Simulation summary

[optB88-vdW] NiAgIn (F-43m): lowest Γ-point phonon frequency excluding acoustic modes (imaginary reported as negative) = 131.8 cm-1
[r2SCAN+rVV10] LaPtSn (P-6m2), -1.2% isotropic strain within the (11-20) plane: cell volume per atom = 24.5 Å³/atom; vs observed: unstrained LaPtSn (Pnma): volume 23.63 Å³/atom (diffraction)
[PBEsol] MoAg2Cu (I4/mmm), on the lattice of MoRh2Cu: calculated energy gap = 0.00 eV
[PBEsol] Ba2CdB2O6 (C2/m): calculated energy gap = 3.27 eV
[HSE06] RbK2TlCl4 (P2/m) (remark: doubtful): directional harmonic mean hole mass ⟨1/m_h*⟩⁻¹ = 1.864 m_e
[HISS] B5P2As2Sb (R3m): calculated minimum direct band gap = 2.938 eV, directional harmonic mean hole mass ⟨1/m_h*⟩⁻¹ = 0.286 m_e
[PBEsol] BeZnHg4Se4Te2 (Cm), under 4 GPa: lattice parameter along the a axis = 7.177 Å, unit cell dimension b = 12.39 Å, lattice constant c = 6.799 Å, density = 7.952 g/cm3, mean nearest-neighbour distance = 2.414 Å, average nearest-neighbor distance at the 4-coordinate Be site = 2.206 Å
[MN15-L] Al4As3Sb (Amm2) (remark: doubtful): average electron effective mass = 0.31 m_e
[PET-OMat-S (machine-learned potential)] Ta3W5 (Im-3m): shear modulus (VRH average) = 85.22 GPa, polycrystalline Young's modulus (Hill) = 229.8 GPa, C11 = 377.5 GPa, C12 = 190.5 GPa, C44 = 80.12 GPa, Poisson's ratio (Voigt–Reuss–Hill average) = 0.348
[AM05] SrMn2Sb2 (P-3m1), -1% isotropic strain within the (0001) plane (remark: not the ground state): electronic density of states near the Fermi level (within about 0.2 eV) = 1.245 states/eV per atom, spin polarization ratio near the Fermi energy = -54.20 %, largest single-site spin moment (m_max) = 3.153 μ_B
[HSE06] TlAlS2 (I-4m2): calculated energy gap = 2.32 eV
[optB88-vdW] Zn3InGaO6 (R3m) (remark: doubtful: it includes the strain energy of another functional's geometry): E_f = -1.79 eV per atom